{"formula": "TiSi", "sg": "Cmmm", "xc": "DFT (PBEsol)", "average volume per atom [Å³ per atom]": 14}
{"formula": "magnesium germanium nitride", "sg": "P3m1", "case": "+1.6% (0001) biaxial strain", "xc": "DFT (PBEsol)", "strain energy [meV atom⁻¹]": 5.614, "avg. in-plane stress (+ = tension) [GPa]": 4.691}
{"formula": "L12 CuPt3", "sg": "Pm-3m", "xc": "DFT (PBE)", "unit-cell parameter a [Å]": 3.894, "density ρ [g/cc]": 18.24, "mean NN distance [Å]": 2.754, "distance from platinum to the closest atom in its first coordination shell [Å]": 2.754, "d_max from Pt to its first coordination shell [Å]": 2.754}
{"formula": "SnSi3C4", "sg": "P3m1", "xc": "GFN1-xTB (tight binding)", "theoretical minimum direct energy gap [eV]": 2.732}
{"formula": "ordered Mg0.5Cd0.5WO4", "sg": "P2", "case": "+3.6% strain applied along the [001] axis", "xc": "DFT (PBEsol)", "effective mass of electrons [m_0]": 3.12}
{"formula": "Ni4Lu3YSb4", "sg": "P-43m", "case": "at p = 12 GPa", "xc": "DFT (PBEsol)", "remark": "without LO-TO splitting", "ω_max(Γ) [1/cm]": 260}
{"formula": "lead indium tantalate", "sg": "I4/m", "xc": "DFT (PBEsol)", "effective mass of electrons [m_0]": 0.30}
{"formula": "beta1-ZnNi", "xc": "SevenNet-l3i5 (machine-learned potential)", "average volume per atom [Å³ per atom]": 12, "expt.": "volume 12.19 Å³/atom (diffraction)"}
{"formula": "alpha-NaS", "sg": "P-62m", "xc": "DFT (PBE)", "ΔE (vs. P63/mmc phase) [meV atom⁻¹]": 2.45}
{"formula": "trigonal tellurium", "sg": "P3_221", "xc": "DFT (PBE)", "lowest optical-branch frequency at the BZ center (negative for an imaginary mode) [1/cm]": 81.67}
{"formula": "hexagonal cadmium selenide", "case": "-3% strain applied along the [0001] axis", "xc": "DFT (PBEsol)", "⟨ε⊥⟩ [%]": 0.982}
{"formula": "BiPS4", "sg": "I-4", "xc": "DFT-LDA", "compression modulus [GPa]": 37}
{"formula": "AlScIn2O6", "sg": "P-6m2", "xc": "DFT (PBEsol)", "effective mass of electrons [m_0]": 0.27}
{"formula": "α-silicon nitride", "xc": "DFT (PBEsol)", "formation enthalpy [eV per atom]": -1.2, "expt.": "formation enthalpy -1.227 eV/atom (α)"}
{"formula": "trimolybdenum silicide", "sg": "Fm-3m", "xc": "DFT (PBE)", "electronic DOS in a window of about ±0.2 eV centered on the Fermi energy [states/eV per atom]": 0.716, "mean magnitude of the group velocity on the Fermi surface [10⁵ m/s]": 4.515}
{"formula": "calcium fluoride", "sg": "Fm-3m", "case": "+1.2% (001) biaxial strain", "xc": "HSE06@PBE", "theoretical minimum direct energy gap [eV]": 9.620, "expt.": "unstrained CaF2 (Fm-3m): smallest direct gap 12.1 eV (far-UV reflectance)"}
{"formula": "BAlNP", "sg": "R3m", "xc": "DFT (PBEsol)", "density ρ [g/cc]": 3.003, "mean NN distance [Å]": 1.766, "unit-cell parameter a [Å]": 3.159, "c-axis lattice parameter [Å]": 15.89, "d_avg (B site to first-shell neighbours) [Å]": 1.590}
{"formula": "Zn2CdCoO4", "sg": "Pm", "xc": "DFT (PBE)", "average volume per atom [Å³ per atom]": 13}
{"formula": "VHfCN", "sg": "R3m", "xc": "PET-OMat-S (machine-learned potential)", "compression modulus [GPa]": 247}
{"formula": "ordered Zr0.5Hf0.5N", "sg": "P-6m2", "xc": "DFT (PBE)", "average volume per atom [Å³ per atom]": 12}
{"formula": "ordered SnS0.5Se0.5", "sg": "R-3m", "case": "-1% (11-20) biaxial strain", "xc": "PET-OMat-S (machine-learned potential)", "average volume per atom [Å³ per atom]": 26}
{"formula": "CoFe7", "sg": "Im-3m", "case": "-1% strain applied along the [110] axis", "xc": "DFT (PBE)", "electronic DOS in a window of about ±0.2 eV centered on the Fermi energy [states/eV per atom]": 0.748, "spin polarisation of the electronic states near the Fermi level [%]": 25.71, "max. atomic spin moment ms [μB]": 2.441, "strain energy [meV atom⁻¹]": 0.953, "uniaxial stress (+ tensile, − compressive) [GPa]": -2.375}
{"formula": "MoW2NbS5Te3", "sg": "Pm", "case": "-3% (001) biaxial strain", "xc": "r2SCAN+D3(BJ)", "theoretical Eg [eV]": 0.0}
{"formula": "Sr2BiNbO6", "sg": "P4/mmm", "xc": "DFT (PBE)", "average volume per atom [Å³ per atom]": 16}
{"formula": "Bi2Ba3O6", "sg": "I4/mmm", "xc": "DFT (PBEsol)", "theoretical Eg [eV]": 0.3}
{"formula": "InVSe4", "sg": "P21/c", "case": "-0.5% uniaxial strain along [010]", "xc": "DFT (PBEsol)", "average volume per atom [Å³ per atom]": 21}
{"formula": "mercury telluride", "sg": "P6_3/mmc", "xc": "DFT (PBEsol)", "remark": "doubtful: it relaxed to a cell whose proportions differ from the given one's by over 8%", "average volume per atom [Å³ per atom]": 34, "expt.": "HgTe (F-43m): volume 33.70 Å³/atom (diffraction)"}
{"formula": "zirconium tetraiodide", "sg": "P2/c", "case": "at p = 6 GPa", "xc": "DFT-LDA", "theoretical minimum direct energy gap [eV]": 1.092}
{"formula": "Al3PAsSb", "sg": "Imm2", "xc": "r2SCAN+rVV10", "average volume per atom [Å³ per atom]": 24}
{"formula": "Ga2NAs", "sg": "P3m1", "case": "+1% (10-10) biaxial strain", "xc": "DFT (PBE)", "average volume per atom [Å³ per atom]": 18}
{"formula": "InGaS2", "sg": "P-6m2", "xc": "PBEsol+D3(BJ)", "average volume per atom [Å³ per atom]": 23}
{"formula": "Sc4Bi2SeTe8", "sg": "Cm", "xc": "r2SCAN+rVV10", "remark": "doubtful: it includes the strain energy of another functional's geometry", "formation enthalpy [eV per atom]": -1.0}